DFT (r2SCAN) gives orthorhombic Cs$_3$Cu$_2$I$_5$ (Pnma) a calculated E$_g$ of 2.88 eV. Measurements on it find a band gap of 3.8 eV (single crystal).
an optimally tuned hybrid with spin-orbit coupling gives NaAsS2 (P21/c) (on the r2SCAN structure) a calculated E$_g$ of 2.62 eV. Experimentally, it has a band gap of 2.23 eV.
DFT (PBE) predicts that orthorhombic Gd$_4$GaSbS$_9$ (Aea2) has a calculated E$_g$ of 1.45 eV. Measurements on Gd4GaSbS9 (Aea2) find a band gap of 2.41 eV (orthorhombic).
G0W0 from r2SCAN, plus r2SCAN's shift by spin-orbit coupling gives cubic CdIn$_2$S$_4$ (Fd$\bar{3}$m) (on the r2SCAN structure) a calculated E$_g$ of 2.34 eV. In experiments on CdIn2S4 (Fd-3m), the band gap is 2.28 eV (300 K, indirect, absorption).
DD-RSH-CAM with spin-orbit coupling predicts that orthorhombic CsYCdSe$_3$ (Cmcm) (on the r2SCAN+rVV10 structure) has a calculated E$_g$ of 3.66 eV. Measurements on it find an optical gap of 2.54 eV (for light along the 11.1 Å axis, at an unstated temperature, by optical absorption, on a single crystal).
mTASK predicts that MnPS3 (C2/m) (on the r2SCAN+rVV10 structure) has a calculated E$_g$ of 2.99 eV. Experiment gives MnPS3 (C2/m) a band gap of 3.0 eV.
vdW-DF2 predicts that ZrSe3 (P21/m) has a calculated E$_g$ of 0.47 eV. Experiment gives it an optical gap of 1.1 eV (for indirect transitions, at room temperature, from a Tauc plot of absorption, on a single crystal).
DFT (PBE) predicts that Heusler Ru2TiSn (Fm-3m) has a calculated E$_g$ of 0.00 eV.